Computed values

Task: estimate the DFT (LDA) result for CsPbBr₃ [I4/mcm, No. 140].
Answer: theoretical energy band gap 1.60 eV

Q: What does DFT-r2SCAN give for La₂Ni₈ZnGa [P-6m2, No. 187]?
A: The mean atomic volume is 14.6 Å^3/atom.

Task: estimate the PBE+D3(BJ) result for Na₄SrS₂F₂ [P4/mmm, No. 123].
Answer: lowest optical phonon frequency at Γ (imaginary shown as negative) -27.98 cm-1

Q: What does PBE+D3(BJ) give for SnZnO₂ [P4mm, No. 99] (remark: doubtful: the cell is unstable against strain in DFT)?
A: The C11 is 90.61 GPa, the C12 is 83.86 GPa, the C13 is 9.69 GPa, the C33 is 20.59 GPa and the C44 is -5.17 GPa.

When Rh (Fm-3m) is measured, the volume is 13.75 Å³/atom (diffraction).
Task: estimate the DFT-PBEsol result for fcc Rh.
Answer: mean atomic volume 13.6 Å^3/atom

Q: What does MACE-MPA-0 (machine-learned potential) give for TiSi3C4 [P3m1]?
A: The VRH shear modulus G is 95.32 GPa, the polycrystalline Young's modulus (Hill) is 247.0 GPa, the C11 is 382.9 GPa, the C12 is 136.6 GPa, the C13 is 94.06 GPa and the C33 is 397.7 GPa.

Q: What does DFT-PBEsol give for InAgO [P-42m, No. 111]?
A: The DOS within ~0.4 eV of EF is 0.218 states/eV per atom.

Task: estimate the DFT-PBE result for ordered Ge₀.₂Si₀.₈C [R3m, No. 160].
Answer: E_form -0.13 eV/atom